Calculated properties

gamma-TaNO was studied in M06-HF, where its calculated energy band gap equals 8.90 eV. As measured, it has a band gap of 2.03 eV (powder, optical). Within PBEsol, tetragonal Al3Ni4MgCa2 (P-4m2) (-0.8% uniaxial strain parallel to [001]) is found to have a volume per atom of 17.0 Å³ per atom. Within vdW-DF3-opt2, monoclinic SiTe (C2) (+0.5% uniaxial strain parallel to [100]) is found to have a volume per atom of 30.6 Å³ per atom. Within PBEsol, rhombohedral Ge2SiC (R3m) is found to have an elastic stiffness c33 of 245.8 GPa, an elastic stiffness c44 of 46.10 GPa, a Poisson's ratio (Voigt–Reuss–Hill average) of 0.290, an estimated Vickers hardness (empirical correlation) of 7.251 GPa, a polycrystalline longitudinal sound velocity of 5.793 km/s and a speed of sound (shear waves, polycrystal) of 3.153 km/s. Within MACE-MPA-0 (machine-learned potential), Mg2PN3 (Cmc21) (+1.5% uniaxial strain along [001]) is found to have a volume per atom of 11.1 Å³ per atom. Experiment gives unstrained Mg2PN3 (Cmc21) a volume of 10.87 Å³/atom (diffraction). Within OFR2, tetragonal Ni8Co (I4/mmm) is found to have a calculated energy band gap of 0.00 eV. Within PBEsol, monoclinic AuPtO2 (P2/m) (-3% uniaxial strain parallel to [001]) is found to have a volume per atom of 13.9 Å³ per atom. Within r2SCAN, tetragonal Al3Pt4MgCa2 (P-4m2) is found to have a volumetric mass density of 8.484 g/cc and an average distance from each atom to its closest neighbor of 2.650 angstrom. tetragonal Mn2Zn5Sb (I4mm) was studied in r²SCAN+rVV10 (remark: not the ground state), where its density of states N(E) averaged over approximately EF ± 0.2 eV equals 0.452 states/eV per atom and its largest local spin magnetic moment μ_spin equals 3.930 μB. cubic Al6Pb4O12Te (I-43m) was studied in HSE06, where its CBM effective mass equals 0.74 m0. tetragonal PbBaSe3 (I4/mcm) was studied in PBEsol, where its volume per atom equals 32.0 Å³ per atom. Within PBEsol, Li3TaO4 (Pmma) is found to have a volumetric mass density of 5.484 g/cc, an average distance from each atom to its closest neighbor of 1.941 angstrom, a lattice constant a of 6.117 angstrom, a b lattice parameter of 3.818 angstrom and a c-axis lattice parameter of 6.891 angstrom. tetragonal MnTl2F5 (P4/mmm) was studied in HSE06, where its largest local spin magnetic moment μ_spin equals 3.765 μB. tetragonal KCsH2I4 (I422) was studied in PET-MAD-S 1.6 (machine-learned potential), where its G_VRH equals 4.65 GPa, its Young's modulus (Voigt–Reuss–Hill average) equals 12.01 GPa, its elastic stiffness c11 equals 16.94 GPa, its elastic stiffness c12 equals 11.37 GPa, its elastic stiffness c13 equals 5.97 GPa and its elastic stiffness c33 equals 11.16 GPa. tetragonal FeTiN (P4/nmm) (up-down-up-down spin configuration) was studied in HSE06, where its net magnetization equals 0.00 μB/atom. tetragonal GaNi2Ti (P4/mmm) ((001) plane strained biaxially by -1.6%) was studied in r2SCAN, where its volume per atom equals 12.6 Å³ per atom. In experiments on unstrained GaNi2Ti (Fm-3m), the volume is 12.71 Å³/atom (diffraction). monoclinic In2Co2Pd3 (C2/m) ((100) plane strained biaxially by -1.5%) was studied in PBEsol (remark: doubtful: the average over energy may be far from the value at the Fermi level itself, and can even change the other way), where its density of states N(E) averaged over approximately EF ± 0.2 eV equals 0.859 states/eV per atom. tetragonal NbHfN (P4/nmm) was studied in rSCAN, where its calculated energy band gap equals 0.00 eV. Within r2SCAN, orthorhombic Mo2TiHfSi4 (Pmm2) is found to have a maximum first-shell bond length around hafnium of 3.183 angstrom. Within HSE06, BeZn3S2Se2 (R3m) is found to have a calculated energy band gap of 3.05 eV. Within r²SCAN+rVV10, rhombohedral BiBa2Cl (R-3m) is found to have a calculated energy band gap of 0.94 eV. rhombohedral Ag3Rb2FrSb2 (R-3m) was studied in r2SCAN, where its elastic stiffness c13 equals 14.11 GPa, its elastic stiffness c33 equals 32.90 GPa, its elastic stiffness c44 equals 12.95 GPa, its Poisson's ratio (Voigt–Reuss–Hill average) equals 0.286, its polycrystalline longitudinal sound velocity equals 2.389 km/s and its speed of sound (shear waves, polycrystal) equals 1.308 km/s. Within PBEsol, rhombohedral Pb2RuLiO6 (R3) (remark: doubtful) is found to have a volume per atom of 12.2 Å³ per atom. Within PBEsol, Hg3ZnS4 (Amm2) (on the lattice of Hg3ZnSe4) is found to have an average distance from each atom to its closest neighbor of 2.544 angstrom and a ⟨d⟩ from the S site to its 4 NNs of 2.608 angstrom. Within r2SCAN, orthorhombic RhHf (Pmma) is found to have a volume per atom of 17.2 Å³ per atom. Measurements on RhHf (Pm-3m) find a volume of 16.80 Å³/atom (diffraction). Within r2SCAN, monoclinic Ga4CdP4Se (Cm) is found to have a formation enthalpy of -0.52 eV/atom. Within PBEsol, Ir3Co4Ni (P4mm) (on the lattice of Ir3Co4Pt) is found to have a net magnetization of 0.76 μB/atom. rhombohedral ordered InSe0.5S0.5 (R3m) was studied in PBEsol+D3, where its elastic stiffness c13 equals 19.84 GPa, its elastic stiffness c33 equals 47.98 GPa, its elastic stiffness c44 equals 13.34 GPa and its Poisson's ratio (Voigt–Reuss–Hill average) equals 0.287. tetragonal GaAl2Ru12 (I4/m) was studied in r2SCAN, where its lattice constant a equals 6.023 angstrom, its c-axis lattice parameter equals 11.33 angstrom, its volumetric mass density equals 10.80 g/cc and its average distance from each atom to its closest neighbor equals 2.647 angstrom. CS2 (Pnma) (at 2 GPa) was studied in DD-RSH-CAM, where its calculated energy band gap equals 4.57 eV. trigonal MgAt2 (P-3m1) was studied in LDA, where its calculated energy band gap equals 2.17 eV. Within r2SCAN, orthorhombic Sn4Mn4YLa2 (Immm) (under 4 GPa pressure) (remark: not the ground state) is found to have a volume per atom of 22.8 Å³ per atom.